Simulation summary

[GW (G0W0@PBE)] LiF₂H [R3̄m, no. 166]: theoretical band gap = 12.69 eV
[MS-B86bl] Pt₄Cu₃ [R3, no. 146], -1.5% [11̄00] uniaxial strain: theoretical band gap = 0.00 eV
[DFT-LDA] SrYAgSe₃ [Cmcm, no. 63], +1.5% (100) biaxial strain, out-of-plane dimension fixed: theoretical band gap = 1.37 eV
[HSE06+D3(BJ)] TiPt₂S₅Se [P3m1, no. 156], biaxial ε_∥ = +1%, (0001) plane: theoretical band gap = 0.66 eV
[r2SCAN+D3(BJ)] hcp indium: theoretical band gap = 0.00 eV [expt.: In (phase not stated): band gap 0 eV (a metal, no gap)]
[SCAN0] NaHgN₃O₆ [R3, no. 146]: theoretical band gap = 3.35 eV
[r2SCAN meta-GGA] In₃GaTeS₃ [Pm, no. 6]: theoretical band gap = 1.42 eV
[GW (G0W0@HSE06)] chlorine [Cmce, no. 64], 1.5 GPa: theoretical band gap = 6.34 eV
[GGA-PBEsol] SrCuSb [P6₃/mmc, no. 194]: theoretical band gap = 0.00 eV
[r2SCAN0] MgCu2SiS4 [Pmn21], -0.5% biaxial strain in the (001) plane: theoretical band gap = 4.11 eV [expt.: unstrained MgCu2SiS4 (Pmn21): band gap 3.2 eV (powder, UV/Vis/NIR diffuse reflectance)]
[OFR2] AgAl₃ [P6₃/mmc, no. 194]: theoretical band gap = 0.00 eV
[HSE06 hybrid DFT] ZnHg₄S₂Se₃ [Imm2, no. 44]: theoretical band gap = 0.37 eV